DFT results

We ran DFT (PBE) on F1 H1 Mn2 (P-4m2, tetragonal) and found that its density of states within about 0.2 eV of the Fermi level is 0.299 states/eV per atom, its mean Fermi velocity is 3.745 10⁵ m/s and its spin polarisation near the Fermi level is -35.08 %.

We ran SCAN on Ge1 O4 Sn1 (P2/c, monoclinic) (+1% biaxial strain parallel to (001)) and found that its mean electron mass is 0.18 m_e.

Measurements on HgS (P3121) find a highest zone-centre phonon of 342 cm⁻¹ (Raman and infrared spectroscopy). When NaCl-type mercury sulfide is calculated with r2SCAN meta-GGA (remark: without LO-TO splitting), the top optical phonon is 126 cm-1.

When ZrSe2 (zirconium diselenide) (P4_2/nmc, tetragonal) is calculated with PET-OMat-S (machine-learned potential) (remark: doubtful: it includes the strain energy of another functional's geometry), the energy relative to the P21/c structure is 162.1 meV/atom.

We ran DFT (PBE) on Br5 Cs1 Pb1 Sn1 (Fmmm, orthorhombic) (remark: doubtful) and found that its mean electron mass is 0.47 m_e.

When BaSrNBr (R3m) is calculated with PET-MAD-S 1.6 (machine-learned potential), the volume is 27 Å³/atom.

Experimentally, BiSeBr (Pnma) has an optical gap of 1.54 eV (light polarised E perpendicular to c). We ran GW (G₀W₀@PBE) on BiSeBr (bismuth selenobromide) (Pnma, orthorhombic) (remark: doubtful: the step to a band edge, which was taken from another method's bands, may not hold here) and found that its theoretical band gap is 2.1 eV.

We ran r2SCAN meta-GGA on In3 Na5 O4 (Pmm2, orthorhombic) (-1% [010] uniaxial strain) and found that its volume is 18 Å³/atom.

Measurements on Lu2Si2O7 (C2/m) find a refractive index of 1.74 (Ce-doped). We ran DFT (PBEsol) on Lu2Si2O7 (lutetium pyrosilicate) (C2/m, monoclinic) and found that its lowest optical phonon at the zone centre (negative if imaginary) is 89.30 cm⁻¹, its mean electronic relative permittivity is 3.319 and its long-wavelength refractive index (mean over directions) is 1.822.

When ZnAl2O4 (zinc aluminate) (Fd-3m, cubic) (constrained to the ZnGa2O4 lattice) is calculated with revPBE, the theoretical smallest direct gap is 3.490 eV.

When Cd1 Se2 Zn1 (R3m, rhombohedral) is calculated with PBE+D3(BJ), the volume is 26 Å³/atom.

We ran MACE-MPA-0 (machine-learned potential) on Ca1 O8 Ta2 Zr1 (C2, monoclinic) (-0.5% biaxial strain parallel to (100)) and found that its energy relative to the unstrained cell is 0.600 meV/atom and its mean in-plane stress, positive in tension is -1.593 GPa.

We ran DFT (PBEsol) on Ge1 Si1 Ti1 (Fdd2, orthorhombic) (-0.8% biaxial strain parallel to (001)) and found that its density of states within about 0.2 eV of the Fermi level is 0.358 states/eV per atom, its energy relative to the unstrained cell is 2.941 meV/atom and its mean in-plane stress, positive in tension is -3.482 GPa.

When MnFePtNi5 (P4/mmm) is calculated with vdW-DF-cx, the net moment is 1.2 μB/atom.

When TaNb2VO10 (Pm) (+0.75% uniaxial strain along [100]) is calculated with PBE+D3(BJ) (remark: doubtful), the hole mass (harmonic mean over directions) is 2.147 m_e.

We ran DFT (PBE) on Ga4SbAs3 (P-43m) and found that its density is 5.129 g/cm³, its mean distance to the nearest neighbour is 2.530 Å, its lattice constant a is 5.872 Å and its mean distance from the Sb site to its 4 nearest neighbours is 2.626 Å.